{"compound": "cubic SrBaHfVO6", "space_group": "F-43m", "system": "↑↓↑↓ spin stacking of (001) planes", "method": "GGA-PBEsol", "volume [Å³/atom]": 12.7}
{"compound": "rhombohedral K3Ag3SbAs", "space_group": "R3m", "system": "P = 1.5 GPa", "method": "r²SCAN", "volume [Å³/atom]": 27.9}
{"compound": "trigonal BaIrGeO6", "space_group": "P312", "system": "biaxially strained by -1% in the (0001) plane", "method": "N12", "volume [Å³/atom]": 14.3}
{"compound": "CuAlSeTe", "space_group": "R3m", "method": "GGA-PBEsol", "volume [Å³/atom]": 24.4}
{"compound": "MnSeTe", "space_group": "P3m1", "method": "rVV10", "volume [Å³/atom]": 23.9}
{"compound": "D022 TaPd3", "method": "EAM (force field)", "volume [Å³/atom]": 15.7, "experimental value": "volume 15.01 Å³/atom (diffraction)"}
{"compound": "hexagonal V2GaGe", "space_group": "P6_3/mmc", "method": "r²SCAN", "volume [Å³/atom]": 15.6}
{"compound": "hexagonal KHF2 (potassium hydrogen fluoride)", "space_group": "P6_3/mmc", "method": "Hartree-Fock", "volume [Å³/atom]": 17.9, "experimental value": "KHF2 (I4/mcm): volume 13.68 Å³/atom (diffraction)"}
{"compound": "tetragonal BaSrHgGe", "space_group": "P4_2/mmc", "method": "SevenNet-l3i5 (machine-learned potential)", "volume [Å³/atom]": 32.9}
{"compound": "tetragonal Tm2PdPtBi2", "space_group": "P-4m2", "method": "r²SCAN", "volume [Å³/atom]": 24.9}
{"compound": "tetragonal Ca2MgNi4Al3", "space_group": "P-4m2", "method": "r²SCAN", "volume [Å³/atom]": 17.2}
{"compound": "orthorhombic BeZnGe2N4", "space_group": "Ama2", "method": "HSE", "volume [Å³/atom]": 10.3}
{"compound": "rhombohedral Mg4Pd3Zn", "space_group": "R-3m", "method": "r²SCAN", "volume [Å³/atom]": 16.1}
{"compound": "CdHg3S4", "space_group": "Pmm2", "method": "PET-OMAD-S (machine-learned potential)", "volume [Å³/atom]": 25.2}
{"compound": "orthorhombic Hf3GeO", "space_group": "Cmcm", "system": "+1.2% [100] uniaxial strain", "method": "PET-OMAD-S (machine-learned potential)", "volume [Å³/atom]": 15.8}
{"compound": "trigonal Ga6N3PAs2", "space_group": "P3m1", "method": "r²SCAN", "volume [Å³/atom]": 16.3}